zinc-blende manganese selenide (space group F4̄3m) by HSE → calculated band gap E_g 3.30 eV; vs experiment: MnSe (F-43m): band gap = 3.4 eV (film)